Compound; Space group; System; Theory; Remark; Result; measured
tetragonal CsRbPdH4; I-4m2, #119; -; DFT-r2SCAN; -; mean atomic volume 23.2 Å^3/atom; -
NbMoW5; Cm; +1.5% biaxial strain in the (001) plane; DFT-PBEsol; doubtful: it relaxed to a cell whose proportions differ from the given one's by over 8%; mean atomic volume 16.1 Å^3/atom; -
tetragonal HfCo2NiGe2; P-4m2, #115; -; MACE-MPA-0 (machine-learned potential); -; "elastic constant C11 161.7 GPa; elastic constant C12 144.9 GPa; elastic constant C13 106.8 GPa; elastic constant C33 259.4 GPa; elastic constant C44 -87.72 GPa"; -
Y2SiCrO8; I-4; at 2 GPa; DFT-PBEsol; -; median energy of optical transitions 4.921 eV; -
tetragonal Mn2RuGa; P4/mmm, #123; P = 2 GPa; DFT-r2SCAN; -; "lattice constant a 3.678 Å; unit-cell parameter c 4.013 Å; mass density 8.587 g/cm³; average distance from each atom to its closest neighbor 2.601 Å; minimum first-shell coordination distance d_min of Ga 2.601 Å; maximum first-shell bond length around gallium 2.722 Å"; -
monoclinic HgAlInS2Te2; C2, #5; -; DFT-r2SCAN; -; "mass density 5.274 g/cm³; average distance from each atom to its closest neighbor 2.457 Å; lattice constant a 8.416 Å; b-axis length 11.05 Å; unit-cell parameter c 6.093 Å; β (conventional cell) 132.7 degrees"; -
hexagonal NaAuSe; P6_3/mmc, #194; with the lattice vectors of NaAuTe; DFT-HSE06; -; calculated band-gap energy 0.00 eV; -
ZnCl2; -; sheet, -0.75% biaxial strain in its plane; DFT-r2SCAN; -; electron affinity (EA) 2.79 eV; -
Ti2WCo6Ni3; R3m; -; DFT-r2SCAN; -; calculated band-gap energy 0.00 eV; -
orthorhombic PbCd4S3Se2; Imm2, #44; -; DFT-HSE06; -; "lattice constant a 4.280 Å; b-axis length 4.326 Å; unit-cell parameter c 31.03 Å; mass density 5.266 g/cm³; average distance from each atom to its closest neighbor 2.611 Å"; -
V5Si; Cmmm; -; DFT (LDA); -; calculated band-gap energy 0.00 eV; -
tetragonal Ba2CuO2F2; I4/mmm, #139; P = 4 GPa; PBEsol+DMFT; -; "long-time d-shell moment in the paramagnet (maximum over sites) 0.767 Bohr magnetons; maximum instantaneous local moment of a d shell 0.905 Bohr magnetons"; -
SrPdIn3Ga; Cm; -0.5% uniaxial strain along [010]; DFT-PBEsol; -; mean atomic volume 22.7 Å^3/atom; -
C9Fe3O9Te2; P-1; at 0.5 GPa; r²SCAN+rVV10; -; calculated band-gap energy 1.91 eV; -
rhombohedral C4H6N4O4; R-3, #148; P = 6 GPa; HSE06+D3(BJ); -; calculated E_g (direct) 4.093 eV; -
Y3TiN; Pm-3m; -; DFT (LDA); -; total magnetic moment per atom 0.27 μB per atom; -
trigonal Mg2HgCdTe4; P3m1, #156; -; DFT-r2SCAN; -; "modulus of rigidity (Hill average) 13.36 GPa; E_Hill 35.96 GPa; elastic constant C11 58.47 GPa; elastic constant C12 32.69 GPa; elastic constant C13 25.52 GPa"; -
triclinic C4H5N3O2; P1, #1; P = 6 GPa; rVV10; -; lowest ω_opt(Γ) (< 0 if imaginary) 129.2 cm^-1; -
Sn4SiCGe4; P1; -; DFT-HSE06; -; calculated band-gap energy 0.43 eV; -
hexagonal LaGa2; P6/mmm, #191; +2% uniaxial deformation along [1-100], cell otherwise fixed; MS2; -; calculated band-gap energy 0.00 eV; unstrained LaGa2 (P6/mmm): band gap = 0 eV (a metal, no gap)
trigonal CoPt; P-3m1, #164; -; PET-OMat-S (machine-learned potential); -; mean atomic volume 13.6 Å^3/atom; CoPt (P4/mmm): volume = 13.34 Å³/atom (diffraction)
tetragonal Cs2GeCl3Br; I4mm, #107; with the lattice vectors of Cs2SnCl3Br; GW (G₀W₀@HSE06); -; calculated E_g (direct) 3.673 eV; -
hexagonal La6CuAuAl6Si4; P-62m, #189; -; PET-MAD-S 1.6 (machine-learned potential); -; E_form -0.63 eV/atom; -
cubic CaZrPb2O6; F-43m, #216; -; revM11; -; "calculated E_g (direct) 9.773 eV; median energy of optical transitions 13.92 eV"; -
trigonal magnesium hexafluorostannate; P-31c, #163; -; DFT-PBEsol; -; "photon energy at which the absorption coefficient reaches 10 μm⁻¹ 6.013 eV; reflectance at 589 nm 3.804 %; RI at 589 nm 1.485; extinction coefficient k at 589 nm 0.000; RI at 193 nm 1.701; extinction coefficient k at 193 nm 0.237"; -
tetragonal Ta5Nb3Mn4In4; I4mm, #107; P = 2.5 GPa; DFT-PBEsol; -; electronic DOS in a window of about ±0.4 eV centered on the Fermi energy 0.714 states/eV per atom; -
orthorhombic ZnPb4SeTe4; Imm2, #44; with the lattice vectors of ZnHg4SeTe4; DFT-r2SCAN; -; calculated band-gap energy 0.00 eV; -
MnTeS2; R-3m; -; DFT-PBEsol; -; total magnetic moment per atom 0.51 μB per atom; -
cubic ThRhAs; P-43m, #215; -; AM05; -; electronic DOS in a window of about ±0.4 eV centered on the Fermi energy 0.944 states/eV per atom; -
tetragonal Hf4Fe3Zn; P4/mmm, #123; -; DFT-r2SCAN; doubtful; electronic DOS in a window of about ±0.2 eV centered on the Fermi energy 0.306 states/eV per atom; -
tetragonal Pt4Ni3Sn; I4/mmm, #139; spins antiparallel between neighbouring (100) planes; DFT-PBEsol; -; "electronic DOS in a window of about ±0.4 eV centered on the Fermi energy 1.304 states/eV per atom; largest on-site spin moment 0.273 Bohr magnetons; energy with respect to the ferromagnetically initialized state 12.39 meV per Ni atom"; -
tetragonal Ba2Ag4InGe3; P-4m2, #115; -; r²SCAN+rVV10+SOC; -; electronic DOS in a window of about ±0.2 eV centered on the Fermi energy 0.450 states/eV per atom; -